Simulation summary

When LaSc2In3Te6 (space group Cm) is calculated with r²SCAN+SOC, the ΔEf is -1.05 eV/atom.

We ran PET-OMat-S+D3(BJ) (machine-learned potential) on Ca5MgSSe5 (space group Cm) and found that its Hill-averaged shear modulus GH is 36.97 GPa, its VRH Young's modulus is 90.65 GPa, its highest phonon frequency at q = 0 for the cell used in the calculation is 272.4 cm^-1, its mixing enthalpy with respect to C2/m Mg6SSe5 and C2/m Ca6SSe5 is 17.93 meV per atom, its Poisson's ratio (Voigt–Reuss–Hill average) is 0.226 and its polycrystalline longitudinal sound velocity is 5.272 km s⁻¹.

When Mg2NbZn3 (space group P4/mmm) is calculated with AM05, the ΔEf is -0.03 eV/atom.

We ran SCAN on Ba2TaNO3 (space group Cmcm) (remark: doubtful: it includes the strain energy of another functional's geometry) and found that its ΔEf is -2.79 eV/atom.

We ran PBEsol on HgZnSeS (space group Cc) and found that its ΔEf is -0.47 eV/atom.

As measured, GaAl3N4 (alloy, P63mc) has a band gap of 5.2 eV (film, doped, 295 K, photoluminescence). We ran HSE06 on GaAl3N4 (space group P-43m) (pressure: 10 GPa) and found that its calculated band gap is 4.71 eV.

When unstrained PtNi3 (Cu3Au type, Pm-3m) is measured, the saturation moment per atom is 0.415 μB (0 K, ordered state). We ran WC on L12 PtNi3 (space group Pm-3m) (+1% (001) biaxial strain) and found that its magnetization M is 0.60 μB/atom.

When Ti2NiAu (space group P4mm) is calculated with MACE-MPA-0 (machine-learned potential), the lowest zone-centre optic mode frequency (negative when imaginary) is 114.2 cm^-1.

When VRu2Zn (space group P4/mmm) is calculated with SCAN+rVV10, the ΔEf is -0.33 eV/atom.

When Ti2IClBr4 (space group Pm) is calculated with MGGAC, the calculated Eg (direct) is 0.628 eV.

We ran PET-OMAD-S (machine-learned potential) on YVB4 (space group P6/mmm) and found that its Hill-averaged shear modulus GH is 190.2 GPa, its VRH Young's modulus is 435.4 GPa, its C11 is 483.8 GPa, its C12 is 50.05 GPa, its C13 is 105.6 GPa and its C33 is 354.9 GPa.

When Ti2Sn2Te3SSe4 (space group P1) (+2.4% shear strain between [010] and [001]) is calculated with SevenNet-l3i5 (machine-learned potential) (remark: without LO-TO splitting), the highest optical phonon frequency at Γ is 395 cm^-1.

We ran PBEsol on Mg2Cd2S3Te (space group Cmmm) and found that its compression modulus is 72 GPa.

When CdIn2SiAs2P2 (space group Fmm2) is calculated with PET-OMAD-S (machine-learned potential), the compression modulus is 65 GPa.

When Y3PdCd2 (space group P4/mmm) is calculated with r2SCAN, the lowest zone-centre optic mode frequency (negative when imaginary) is 60.60 cm^-1.

We ran PBEsol on NiSnTe2 (space group R-3m) and found that its average volume per atom is 23.2 A^3/atom.